DFT results

PET-OMat-S (machine-learned potential) gives Ag2 Cu1 Ta1 (P4/mmm) a shear modulus (Hill average) of 37.78 GPa, a Young's modulus (Hill average) of 102.8 GPa, an elastic constant C11 of 212.2 GPa, an elastic constant C12 of 74.79 GPa, an elastic constant C13 of 92.71 GPa and an elastic constant C33 of 163.5 GPa.
HSE06+D3 predicts that 3R-tungsten disulfide (R3m) (uniaxial strain ε = +1% along [1-100]) has a volume of 18 Å³/atom. When unstrained WS2 (R3m) is measured, the volume is 17.74 Å³/atom (diffraction).
r²SCAN gives Ge1 Pd1 Pt1 Si1 (Pm) (uniaxial strain ε = +2% along [001]) a volume of 16 Å³/atom.
HISS gives Cu3 Ti1 (Pm-3m) (remark: doubtful; without LO-TO splitting) a top optical phonon of 243 cm-1.
r²SCAN gives In1 N5 Sc3 Y1 (Imm2) a hole mass (harmonic mean over directions) of 0.458 m_e and a median energy of the optical transitions of 5.348 eV.
HSE06 predicts that Br2 Cl4 S1 Tl2 (I4/mmm) (fixed Cs2SCl4Br2 cell) has a mean distance to the nearest neighbour of 2.670 Å and a mean distance from the Tl site to its 12 nearest neighbours of 3.763 Å.
PET-OMat-S (machine-learned potential) predicts that Hg1 S4 Te2 Zn5 (R3) has an energy of formation of -0.6 eV/atom.
OFR2 gives Ag1 Ge1 Zr1 (I4/mmm) a density of states within about 0.2 eV of the Fermi level of 0.279 states/eV per atom.
HSE06+D3(BJ) predicts that C6H12AgN2O8 (P-1) has a density of states within about 0.4 eV of the Fermi level of 0.097 states/eV per atom.
PBEsol+D3(BJ) gives S1 Se3 Sn3 Te2 (P3m1) (P3m1-ordered, unlike-pair fraction 0%) a calculated band gap of 0.0 eV.
MACE-MPA-0 (machine-learned potential) gives LiMgAu8Zn2Ga4 (I4/mmm) a volume of 17 Å³/atom.
optPBE-vdW gives Mg1 O6 Sc2 Sn1 (P-6m2) a mean electron mass of 0.65 m_e.